Calculated properties

At the PBEsol+U level, inverse spinel cobalt gallate [Imma, #74] (at the r2SCAN+U geometry) (remark: on the structure from r²SCAN+U) shows an electronic contribution to the dielectric constant of 4.67. According to revTPSS, spinel zinc thiochromite has a C33 of 133 GPa, a C44 of 45.7 GPa and a C66 of 45.7 GPa. In experiments on CrSi2 (P6222), the volume is 12.02 Å³/atom (diffraction). According to MACE-MPA-0 (a learned potential that was trained on PBE), at its own relaxed structure and not DFT's, C40 chromium disilicide has a V/N of 11.9 Å3/atom. In the lab, K2SO4 (Pnma) shows a formation enthalpy of -1437.8 kJ/mol (arcanite, 298 K). According to r2SCAN0, K2SO4 [Pnma] has an enthalpy of formation of -2.07 eV atom⁻¹. Measurements on Rh2O3 (R-3c) find a band gap of 1.4 eV (I). At the r2SCAN+D4 level, dirhodium trioxide [R-3c, #167] shows a calculated bandgap of 0.99 eV. Experimentally, AgAlSe2 (I-42d) has a band gap of 2.55 eV. At the r2SCAN's gap plus its shift to 300 K, by r2SCAN's harmonic phonons, and in part a learned potential's expansion of a structure that it relaxed and DFT didn't level, chalcopyrite silver aluminum diselenide [I-42d, #122] (at the r²SCAN equilibrium geometry) shows a calculated bandgap of 1.64 eV. Experiment gives USi3 (Pm-3m) a formation enthalpy of -0.343 eV/atom (298 K). At the AM05 level, uranium trisilicide [Pm-3m, #221] shows an enthalpy of formation of -0.49 eV atom⁻¹. Experimentally, AgAsSe2 (rocksalt (B1), Fm-3m) has a band gap of 0.9 eV. According to an optimally tuned hybrid with spin-orbit coupling, AgAsSe2 [R-3m] (on the r2SCAN structure) has a calculated minimum vertical gap between the valence and conduction bands of 0.98 eV. At the DFT (PBEsol) level, full-Heusler Ru2HfSn shows an enthalpy of formation of -0.62 eV atom⁻¹. Experimentally, YIr (Pm-3m) has a = 3.4 Å. At the r2SCAN0 level, CsCl-type YIr shows a cell parameter a of 3.409 angstrom. Experiment gives Ti2Ag (I4/mmm) a = 2.96, c = 11.85 Å (MoSi2 type (C11b), converted to the accepted unit cell). At the optB86b-vdW level, Ti2Ag intermetallic [I4/mmm, #139] shows a cell parameter a of 2.913 angstrom and a c lattice constant of 11.929 angstrom. According to r2SCAN, Reuss's bound, as under hydrostatic pressure, paraelectric caesium dihydrogen phosphate has a bulk modulus B of 22 GPa.